First-principles data

skutterudite CoSb3, 0.5 GPa
functional: GGA-PBEsol
volume per atom: 23 Å³ per atom
experiment: CoSb3 (Im-3) at ambient pressure: volume = 23.69 Å³/atom (diffraction)

CuNaSe4SnZn in I-4, No. 82
functional: SOGGA
computed minimum direct energy gap: 0.193 eV